First-principles data

When the tetragonal LiZr(1 0 0) surface (P4/nmm, tetragonal) (thickness t = 9.0 Å) is calculated with r²SCAN, the DOS within ~0.2 eV of EF is 0.781 states/eV per atom. When the (0 0 1) surface of zabuyelite (Li2CO3) (thickness t = 5.6 Å) is calculated with optB88-vdW, the calculated energy band gap is 5.12 eV. Measurements on bulk Li2CO3 (C2/c) find an optical gap of 7.5 eV (roughly, between 7.1 and 7.6 eV by the onset's assumed shape, at 295 K, by reflection electron energy loss spectroscopy). When orthorhombic NbMo2VO8 (Cmm2, orthorhombic) is calculated with CHGNet 0.3.0 (machine-learned potential) (remark: doubtful: it relaxed to a cell whose proportions differ from the given one's by over 8%), the highest Γ-point phonon frequency of the simulation cell is 620.9 1/cm. We ran PBE+D3(BJ) on a sheet of Sb2Te3 (R-3m) (3 layers) and found that its energy of cleavage is 0.49 J/m^2. We ran LDA on the orthorhombic Ag2Mg(0 0 1) surface (Immm, orthorhombic) (thickness t = 4.4 Å) and found that its vacuum work function is 4.51 eV. When a C_N center (site 2 of 8) in monoclinic ordered Sn1.5Ge0.5SiN4 (Pm, monoclinic) (doped with 12.5% carbon) is calculated with PBE+D3(BJ), the calculated electronic gap between occupied and empty levels is 0.000 eV. We ran HSE on Ba2Te3 (I41md) and found that its calculated minimum direct band gap is 0.775 eV. When monoclinic WNa3N3 (Cc, monoclinic) is calculated with GGA-PBE, the unit-cell parameter a is 13.84 Å, the unit-cell edge length b is 11.12 Å, the c is 6.431 Å and the angle β between the conventional lattice vectors a and c is 117.1 deg. As measured, WNa3N3 (Cc) has a = 13.81, b = 10.983, c = 6.395 Å (diffraction, on the paper's own axes). When monoclinic ordered Hg0.25Zn0.75S0.5Te0.5 (Cm, monoclinic) is calculated with GGA-PBEsol, the Voigt–Reuss–Hill shear modulus is 20.85 GPa, the isotropic Young's modulus in the Voigt–Reuss–Hill (VRH) scheme is 55.54 GPa and the ν (Hill average) is 0.332. When monoclinic ScMg (C2/m, monoclinic) is calculated with LDA, the DOS within ~0.4 eV of EF is 1.307 states/eV per atom. When an Al_Ge center (site 1 of 2) in monoclinic ordered Ge1.5Si1.5N4 (C2, monoclinic) (1 in every 6 substituted) is calculated with GGA-PBE, the energy of substitution is -1.41 eV. When the trigonal SnP(11-20) surface (P-3m1, trigonal) (thickness t = 4.2 Å) is calculated with BLYP, the E_vac − E_VBM is 4.09 eV. We ran EAM (force field) on the tetragonal Al3Cu2(1 0 1) surface (I4/mmm, tetragonal) (thickness t = 8.2 Å) and found that its γ_surf is 1.39 J/m^2. When Na2TeO3 (Pma2) is calculated with r²SCAN, the unit-cell parameter a is 10.51 Å, the unit-cell edge length b is 4.823 Å, the c is 3.762 Å, the ρ_calc is 3.861 g/cc, the average nearest-neighbor distance ⟨dNN⟩ is 2.014 Å and the closest atom–atom distance is 1.890 Å. When a sheet of 4H-SnS2 (P63mc) (2 layers) is calculated with CHGNet 0.3.0+D3(BJ) (machine-learned potential), the energy of cleavage is 0.37 J/m^2. We ran r²SCAN on the rhombohedral NiCoSi4(11-20) surface (R-3m, rhombohedral) (thickness t = 5.7 Å) and found that its vacuum work function is 4.95 eV. When triclinic ordered MgSn0.25Ge0.25Si0.5N2 (P1, triclinic) is calculated with LDA (remark: doubtful), the harmonic mean of the directional hole effective masses is 2.485 mₑ. We ran PET-OMAD-S (machine-learned potential) on monoclinic Sb2AsS2 (C2/m, monoclinic) and found that its mean atomic volume is 23.4 Å^3/atom. As measured, Sb2AsS2 (C2/m) has a volume of 24.04 Å³/atom (diffraction). When a two-dimensional crystal of monoclinic ReMoS4 (Pm, monoclinic) (1-layer) is calculated with LDA+SOC, the vacuum work function is 4.79 eV. We ran r²SCAN on the TiP-type HfP(11-20) surface (thickness t = 5.4 Å) and found that its average nearest-neighbor distance ⟨dNN⟩ is 2.486 Å, its height difference between the highest and lowest nuclei in the film is 3.995 Å and its closest atom–atom distance is 2.433 Å. We ran GGA-PBE on the monoclinic Al2CuTi3(0 0 1) surface (P2/m, monoclinic) (thickness t = 13.6 Å) and found that its net magnetic moment μ is 0.21 μ_B/atom. When the tetragonal RhIr3(1 0 0) surface (I4/mmm, tetragonal) (thickness t = 7.6 Å) is calculated with SevenNet-l3i5 (machine-learned potential), the γ_surf is 2.23 J/m^2. When a neutral Si_i center in cubic Li15Si4 (I-43d, cubic) (38-site supercell) is calculated with PBE+D4, the DOS within ~0.4 eV of EF is 0.157 states/eV per atom. When the hexagonal BaS(11-20) surface (P6_3/mmc, hexagonal) (thickness t = 4.4 Å) is calculated with GGA-PBEsol, the calculated minimum direct band gap is 2.327 eV. Measurements on bulk BaS (phase not stated) find a smallest direct gap of 3.94 eV (2 K, at X). When a slab model of the (010) surface of SnInAg2 (roughly 10 angstroms thick, using the ordered phase's crystallographic axes, outermost indium atoms replaced by gold) is calculated with GGA-PBEsol (remark: doubtful), the DOS within ~0.2 eV of EF is 0.279 states/eV per atom. We ran r²SCAN on the trigonal Zn2MgCd3O6(10-10) surface (P31m, trigonal) (thickness t = 15.2 Å) and found that its γ_surf is 0.78 J/m^2. We ran PBE+D4 on a slab model of the (100) surface of Al3N2As (roughly 10 angstroms thick, using the ordered phase's crystallographic axes, outermost arsenic atoms replaced by phosphorus) and found that its E_vac − E_VBM is 5.27 eV. We ran r²SCAN on beta-SiC and found that its unit-cell parameter a is 4.364 Å, its ρ_calc is 3.205 g/cc, its average nearest-neighbor distance ⟨dNN⟩ is 1.889 Å and its smallest separation between two non-hydrogen atoms is 1.889 Å. Experiment gives SiC (F-43m) a = 4.35 Å (fcc) and a density of 3.22 g/cm³ (3C, 300 K). We ran SevenNet-l3i5 (machine-learned potential) on a neutral V_Rh center in cubic Rh2Y (Fd-3m, cubic) (24-atom host supercell, Y-rich regime) and found that its formation enthalpy is 0.75 eV. When a neutral Zr vacancy (next to 6 N) in Hf3Zr3CN5 (P2/m) (24-atom cell, from the pure elements) is calculated with MACE-MPA-0 (machine-learned potential), the formation enthalpy is 2.81 eV. We ran GGA-PBEsol on Heusler Ni2MnSb (Fm-3m, cubic) and found that its DOS within ~0.4 eV of EF is 0.573 states/eV per atom, its electron spin polarization in an energy window around EF is -12.50 % and its max. atomic spin moment ms is 3.478 μ_B. We ran GGA-PBE on monoclinic ordered Hg2Sn0.5Ge0.5Se4 (C2, monoclinic) and found that its mean interatomic distance between tin and its 4 nearest neighbouring atoms is 2.583 Å and its mean interatomic distance between germanium and its 4 nearest neighbouring atoms is 2.421 Å.